DFT results

Ge1 O7 Sc2 Si1 [Cm, #8], +1.5% shear strain between [010] and [001] | GGA-PBE (remark: doubtful) | hole effective mass (harmonic mean over directions) 3.024 m₀
Al2 Co1 Cu1 [R3m, #160], +2% biaxial strain in the (10-10) plane | EAM (force field) | E_strain 4.654 meV atom⁻¹ | mean biaxial stress (tension positive) 2.551 GPa
Ga1 In1 N2 [P3m1, #156], P3m1 order with 12% unlike pairs | SCAN | calculated band-gap energy 0.19 eV [experiment: In0.5Ga0.5N (alloy, wurtzite, P63mc): band gap 1.75 eV (film, 295 K, optical absorption)]
Al1 Ge1 Y1 [Cmcm, #63] | SevenNet-l3i5 (machine-learned potential) | formation energy -0.67 eV/atom
Ga1 In1 S2 [P-6m2, #187] | PBEsol+D3(BJ)-ATM | hole effective mass (harmonic mean over directions) 0.315 m₀
O6 Pb1 Sr2 Ti1 [P4mm, #99] | GGA-PBE (remark: doubtful: it includes the strain energy of another functional's geometry) | relative energy vs. the P4/mmm polymorph -41.55 meV atom⁻¹
HfZrO4 [P21/c], +1.12% shear strain between [001] and [010] | GGA-PBE (remark: doubtful) | electron effective mass 0.78 m₀
Ca1 Ga1 O6 Sr1 Ta1 [I-4, #82], +1.2% biaxial strain in the (001) plane | GGA-PBEsol | E_strain 2.536 meV atom⁻¹ | mean biaxial stress (tension positive) 3.050 GPa
CuCo2Ni [R-3m] | GGA-PBE | formation energy 0.07 eV/atom
rutile TiO2 | GGA-PBEsol | calculated lowest direct bandgap 1.856 eV [experiment: smallest direct gap 3.2 eV (rutile)]
Ge2SbGaTe5 [P3m1], +3% biaxial strain in the (0001) plane | vdW-DF-C09 | calculated band-gap energy 0.00 eV
rutile SnO2 [P42/mnm], +3% uniaxial strain along [001] | PBE0@PBE | calculated band-gap energy 3.26 eV [experiment: unstrained SnO2 (P42/mnm): band gap 3.6 eV (300 K, optical)]
Cr1 Mn1 O6 Sn1 [P42nm, #102] | PBE+U | lattice parameter a 4.591 Å | lattice parameter c 9.184 Å
CsCl-type InSe [Pm-3m, #221] | LDA (remark: doubtful) | density of states within about 0.2 eV of the Fermi energy 0.409 states/eV per atom
Dy7Fe4Sn13 [P4/m] | GGA-PBE | atomic volume 23.6 Å³ per atom
Ti3SiO8 [C2/m], +1.6% biaxial strain in the (001) plane | rigid-ion Morse (force field) | E_strain 6.858 meV atom⁻¹ | mean biaxial stress (tension positive) 6.760 GPa